DFT results

Formula	Space group	Case	experiment	Method	Elastic constant C$_{44}$ [GPa]	ν (Hill average)	Polycrystalline longitudinal sound velocity [km s⁻¹]	Polycrystalline transverse sound velocity [km s⁻¹]	Elastic-constant Debye temperature T$_D$ [K]
Al$_2$Co$_3$Nb$_3$	R32	-	-	MACE-MPA-0 (machine-learned potential)	44.27	0.406	5.763	2.296	317.4
wurtzite HgTe	P6$_3$mc	on the lattice of CdTe	unstrained HgTe (F-43m): Poisson's ratio 0.344 (isotropic average of measured elastic constants), longitudinal speed of sound 2.76 km/s (298 K); unstrained HgTe (sphalerite, F-43m): Debye temperature 142 K (0 K)	optB88-vdW	8.25	0.390	2.666	1.130	114.6
V4MnIr5	P4/mmm	-	-	MACE-MPA-0 (machine-learned potential)	115.1	0.290	5.099	2.773	383.3
Co$_2$FeNi	P4/mmm	-	-	EAM (force field)	104.8	0.341	5.249	2.575	384.8